DFT results

BiMnLaO6 (No. 149) / r2SCAN (remark: not the ground state) / cell volume per atom: 13.9 Å^3/atom
scheelite-type BaWO4 (I41/a) / r2SCAN / lattice constant a: 5.653 Å / c lattice constant: 12.66 Å / mass per unit volume: 6.323 g/cc / nearest-neighbor distance averaged over all atoms: 1.952 Å / average distance from Ba to its 8 nearest neighbors: 2.765 Å [experiment: a = 5.629, c = 12.728 Å (polycrystal, 97% dense, X-ray diffraction at room temperature), density 6.4 g/cm³ (tetragonal)]
W2SrBaO8 (No. 119) / WC / cell volume per atom: 18.0 Å^3/atom
Zn3CdSe2STe (No. 8) / PET-OMAD-S (machine-learned potential) / E_form: -0.58 eV/atom
27R-SiC, -2% strain applied along the [0001] axis / GFN1-xTB (tight binding) / cell volume per atom: 11.1 Å^3/atom [experiment: unstrained SiC (27-layer polytype, R3m): volume 10.34 Å³/atom (diffraction)]
PtLa2S (No. 166), in the unit cell of La2PtSe / PBEsol / calculated band gap Eg: 0.00 eV
Ga2CuAgS2Te2 (No. 5) / r2SCAN / E_form: -0.46 eV/atom
CsRb2RhF6 (R-3) / PBEsol / shear modulus (VRH average): 8.03 GPa / isotropic Young's modulus in the Voigt–Reuss–Hill (VRH) scheme: 22.11 GPa / single-crystal elastic constant C11: 51.14 GPa / single-crystal elastic constant C12: 29.17 GPa / single-crystal elastic constant C13: 19.14 GPa / single-crystal elastic constant C33: 38.49 GPa